First-principles data

1. Ti₃NbN₄ (space group P4/mmm): r2SCAN+rVV10 calculated E_gap 0.00 eV
2. GaPb (space group R3̄m), at the lattice parameters of AlPb: PBE average distance from each atom to its closest neighbor 3.241 Å, mean distance d_avg of the 12 nearest atoms from the Ga site 3.314 Å
3. AlGa₃B₄N₄P₄ (space group P6̄m2), +3% (0001) biaxial strain: PET-OMat-S+D3(BJ) (machine-learned potential) volume per atom 15.4 A^3/atom
4. ScAlN2 (space group Cm), +3% uniaxial strain along [001]: r2SCAN0 calculated E_gap 5.39 eV
5. GaS (space group P63/mmc): vdW-DF-cx volume per atom 18.4 A^3/atom
6. Na₄AsBr (space group I4/mmm): PET-OMAD-S (machine-learned potential) lowest Γ-point phonon frequency excluding acoustic modes (imaginary reported as negative) 43.21 cm^-1
7. Y2Re4SiGeC2 (space group Amm2), -1.6% biaxial strain in the (001) plane: PBEsol a-axis length 7.198 Å, unit cell dimension b 3.873 Å, c-axis lattice parameter 10.98 Å, ρ 11.36 g cm⁻³, average distance from each atom to its closest neighbor 2.190 Å, smallest first-neighbour distance of germanium 2.488 Å
8. Mo₃ReTe₈ (space group Pmm2): TPSS (remark: doubtful: it includes the strain energy of another functional's geometry) heat of formation -0.16 eV/atom
9. TiVPb3 (space group Cmce): PBE net magnetic moment μ 0.00 μ_B/atom
10. GeTiO₃ (space group P4mm): PBEsol (remark: doubtful) m_e* 1.16 m0
11. Mg2CdPAs (space group P3m1), +2.4% biaxial strain in the (0001) plane: PBE strain energy E_s 8.802 meV atom⁻¹, average in-plane normal stress (+ tensile, − compressive) 2.753 GPa
12. InGa₃Al₂N₆ (space group P3m1): revPBE calculated E_gap 0.96 eV
13. Sc₅Al₃N₈ (space group R3̄m), at 8 GPa: r²SCAN volume per atom 9.9 A^3/atom
14. hcp Ru (space group P63/mmc), at 12 GPa: PBEsol volume per atom 12.9 A^3/atom [measured: Ru (P63/mmc) at ambient pressure: volume 13.57 Å³/atom (diffraction)]
15. Al₂CS (space group R3m): HSE06@PBE calculated E_gap 1.80 eV
16. InGa2As2Sb (space group P3m1), +1% biaxial strain in the (10-10) plane: MACE-MPA-0 (machine-learned potential) volume per atom 28.2 A^3/atom
17. NiAuSn₆Bi₂ (space group C2), -0.75% (010) biaxial strain: PBEsol (remark: doubtful) strain energy E_s 1.092 meV atom⁻¹
18. Sn2GeSiO8 (space group I-4): rigid-ion Morse (force field) elastic stiffness c11 297.8 GPa, elastic stiffness c12 320.2 GPa, elastic stiffness c13 83.34 GPa, elastic stiffness c33 161.3 GPa, elastic stiffness c44 30.88 GPa
19. face-centered cubic Ir: r²SCAN volume per atom 14.2 A^3/atom [measured: volume 14.15 Å³/atom (diffraction)]
20. MnFe₃ (space group P4/mmm): PBE heat of formation 0.04 eV/atom
21. RuCo₂NiSi₈ (space group R3m), ε_[11̄00] = -1%, uniaxial: PBE c-axis lattice parameter 38.69 Å, ρ 5.166 g cm⁻³, average distance from each atom to its closest neighbor 2.313 Å, smallest first-neighbour distance of nickel 2.333 Å, largest Ni–ligand distance in the first coordination shell 2.379 Å, strain averaged over the two transverse directions 0.381 %
22. perovskite MgGeO₃ (space group Pnma), -0.5% (001) biaxial strain: LDA volume per atom 9.0 A^3/atom [measured: unstrained MgGeO3 (C2/c): volume 10.88 Å³/atom (293 K, diffraction)]
23. Cr₂F₅ (space group C2/c), spin-polarized, FM: vdW-DF2 heat of formation -2.91 eV/atom
24. Sb₂S₃, free-standing 2D crystal: PBE calculated smallest valence-to-conduction band gap at the same k-point 1.050 eV